First-principles data

## V2GaC [R-3m]
RPA@r2SCAN results
ΔH_f: -0.48 eV/atom

## IrIn4 [Im-3m]
PBEsol results
ΔH_f: 0.00 eV/atom

## HfTiNi [Pnma]
HSE06 results
ΔH_f: -0.32 eV/atom

## Ti2AuAg [I4/mmm]
SCAN+rVV10 results
remark: doubtful: it includes the strain energy of another functional's geometry
ΔH_f: -0.29 eV/atom

## PbHg2Zn2Se5 [R3m]
r2SCAN+rVV10 results
ΔH_f: -0.45 eV/atom

## FeCo2Si [P4/mmm]
SevenNet-0 (machine-learned potential) results
remark: doubtful: it relaxed to a cell whose proportions differ from the given one's by over 8%
ΔH_f: -0.33 eV/atom
experiment: FeCo2Si (Fm-3m): formation enthalpy = -154 kJ/mol (powder, 298 K, high-temperature direct synthesis calorimetry)

## C8H10O4 [P21]
rVV10 results
ΔH_f: -0.45 eV/atom

## Hf2Ta7C6 [P1]
r2SCAN results
ΔH_f: -0.82 eV/atom

## VZr5C6 [C2/m]
HSE06 results
remark: doubtful: it includes the strain energy of another functional's geometry
ΔH_f: -0.85 eV/atom

## ScRhPb [Pnma]
PBEsol results
ΔH_f: -0.53 eV/atom

## LaBaO2Br [I4mm]
SevenNet-l3i5+D3(BJ) (machine-learned potential) results
ΔH_f: -3.01 eV/atom

## Pb3YTe4 [Cmmm]
rMS-RPBEl results
ΔH_f: -0.59 eV/atom